DFT results

| Formula | Space group | System | Functional | Remark | Result | experimental value |
|---|---|---|---|---|---|---|
| MgZrIrCo | P-43m | - | MS2 | - | density of states within about 0.4 eV of the Fermi level 0.469 states/eV per atom; spin polarisation near the Fermi level -20.54 %; largest spin moment on one atom 1.294 μB | - |
| Cu2HgSiS4 | I-42m | at 4 GPa | OFR2 | - | volume 18.2 Å³ per atom | - |
| Pb3STe2 | Immm | +1.5% biaxial strain in the (010) plane | HSE06 hybrid DFT | doubtful | mean electron mass 0.16 electron masses | - |
| GaSc$_{4}$YN$_{6}$ | P3m1, no. 156 | - | optB88-vdW | - | hole mass (harmonic mean over directions) 0.618 m_e | - |
| AgF$_{2}$ | Cmce, no. 64 | - | DFT-LDA | doubtful: a missing or small moment may come from starting with too little spin, or none | density of states within about 0.2 eV of the Fermi level 0.582 states/eV per atom | - |
| TiTa$_{2}$Sr$_{3}$O$_{9}$ | P$\bar{3}$m1, no. 164 | uniaxial [11$\bar{2}$0] strain of -1.6% | r2SCAN meta-GGA | - | mean transverse strain 0.476 % | - |
| CrNi2Al3 | P4/mmm | +1% biaxial strain in the (001) plane | r2SCAN meta-GGA | not the ground state | density of states within about 0.4 eV of the Fermi level 0.457 states/eV per atom; largest spin moment on one atom 2.696 μB; energy relative to the unstrained cell 1.291 meV/atom; mean in-plane stress, positive in tension 1.289 GPa | - |
| Co$_{2}$CeBaO$_{6}$ | P4/mmm, no. 123 | external pressure of 6 GPa | DFT (PBEsol) | - | density of states within about 0.2 eV of the Fermi level 0.771 states/eV per atom; spin polarisation near the Fermi level -62.17 %; largest spin moment on one atom 0.863 μB | - |
| Ba2SBr2 | R-3m | - | r²SCAN+rVV10 | - | hole mass (harmonic mean over directions) 1.219 m_e; shear modulus (Hill average) 9.05 GPa; Young's modulus (Hill average) 23.45 GPa; elastic constant C11 43.40 GPa; elastic constant C12 14.79 GPa | - |
| CoTi$_{2}$N$_{2}$ | I4/mmm, no. 139 | - | HSE06 hybrid DFT | doubtful | largest spin moment on one atom 1.123 μB | - |
| IrTe$_{6}$Br$_{3}$ | R$\bar{3}$c, no. 167 | uniaxial [0001] strain of +0.75% | r²SCAN+rVV10 | - | volume 31.2 Å³ per atom | - |
| Sn2Si4C3Ge3 | Pmm2 | -2% biaxial strain in the (010) plane | DFT-LDA | - | density of states within about 0.4 eV of the Fermi level 0.078 states/eV per atom | - |
| Mg2TlSbN4 | Pmn21 | - | r2SCAN meta-GGA | - | volume 14.4 Å³ per atom | - |
| Cu$_{2}$YbBaSe$_{2}$F$_{2}$ | P4mm, no. 99 | - | DFT (PBEsol) | - | density 7.622 g/cm³; mean distance to the nearest neighbour 2.412 Å; lattice constant a 3.976 Å; lattice constant c 8.731 Å | - |
| CuPt$_{7}$ | Fm$\bar{3}$m, no. 225 | uniaxial [111] strain of -2% | GFN1-xTB (tight binding) | - | volume 16.8 Å³ per atom | unstrained CuPt7 (Fm-3m): volume = 14.77 Å³/atom (diffraction) |
| Ti7Nb6 | R-3m | - | SevenNet-l3i5 (machine-learned potential) | - | shear modulus (Hill average) 16.97 GPa; Young's modulus (Hill average) 48.55 GPa; elastic constant C11 157.7 GPa; elastic constant C12 111.8 GPa; elastic constant C13 94.82 GPa; elastic constant C33 138.1 GPa | - |